Simulation summary

lithium gallate (LiGaO2) (P4_12_12), at the lattice parameters of LiAlO2 / HSE06@PBE / calculated bandgap energy: 5.26 eV; vs experiment: unstrained LiGaO2 (orthorhombic, Pna21): band gap = 5.6 eV
Ba2HfPbO6 (P4/mmm) / DFT-LDA / calculated bandgap energy: 0.60 eV
HfNb2CN2 (I4mm) / vdW-DF-cx / calculated bandgap energy: 0.00 eV
In2GaScN4 (I-4), +2.4% biaxial strain in the (100) plane / DFT (PBE) / calculated bandgap energy: 1.56 eV
ordered In0.75Al0.25Sb0.25P0.75 (Pmm2) / hybrid DFT (HSE06) / calculated bandgap energy: 0.99 eV
scandium niobate (ScNbO4) (P-4m2), under 10 GPa / GLLB-SC / calculated bandgap energy: 3.98 eV; vs experiment: ScNbO4 (monoclinic wolframite-type, P2/c) at ambient pressure: band gap = 4.8 eV (powder, UV-vis diffuse reflectance)
AgLiTaNbO6 (R3), at the lattice parameters of NaLiTaNbO6 / HSE06@PBE / calculated bandgap energy: 4.48 eV
Mg2Cd4Se3Te3 (P3m1) / HSE06@PBE / calculated bandgap energy: 1.30 eV
bismuth vanadium sulfide (BiVS4) (P-6m2), opposite spins on successive (0001) layers / PBE+D3(BJ) / calculated bandgap energy: 0.00 eV
ordered Mg0.5Zn0.5S (R3m) / r²SCAN+D3(BJ) / calculated bandgap energy: 3.07 eV
BaCaOSe (P4/mmm), under 1.5 GPa / DFT-LDA / calculated bandgap energy: 1.44 eV
Ag2FBr (P4/mmm) / WC / calculated bandgap energy: 0.00 eV
CdBiSbTe4, sheet, on the lattice of MnBiSbTe4 / LDA (VWN) / calculated bandgap energy: 0.46 eV
intermetallic Zn2PbSn (Pm), +2% biaxial strain parallel to (001) / optB86b-vdW / calculated bandgap energy: 0.00 eV
ordered HgSe0.5Te0.5 (R3m), at the lattice parameters of Cd2SeTe / hybrid DFT (HSE06) / calculated bandgap energy: 0.00 eV
titanium orthosilicate (TiSiO4) (Cmmm), +1.6% biaxial strain parallel to (010) / DFT (PBE) / calculated bandgap energy: 1.07 eV
ordered Sn0.5Si0.5O2 (Cmmm) / PBEsol+U / calculated bandgap energy: 2.11 eV
MgSnH3 (Cmcm), at 8 GPa / RPBE / calculated bandgap energy: 0.00 eV
SmLaRh2Cu2 (Imm2) / DFT (PBEsol) / calculated bandgap energy: 0.00 eV
SiGeO4 (Cmmm) / TASK / calculated bandgap energy: 4.35 eV
orthorhombic silicon diselenide, (100) biaxial strain, ε_∥ = +3%, ε_⊥ = 0 / HSE06@PBE / calculated bandgap energy: 2.73 eV; vs experiment: unstrained SiSe2 (phase not stated): band gap = 2.4 eV
intermetallic MnRhNiSn (F-43m), +3% biaxial strain parallel to (111) / DFT (PBEsol) / calculated bandgap energy: 0.00 eV
Ta3Ga2 (P4/mbm), +2% biaxial strain in the (110) plane, other dimensions held / DFT (PBE) / calculated bandgap energy: 0.00 eV
ordered Hg0.5Zn0.5S (P2) / HSE06@PBE / calculated bandgap energy: 1.23 eV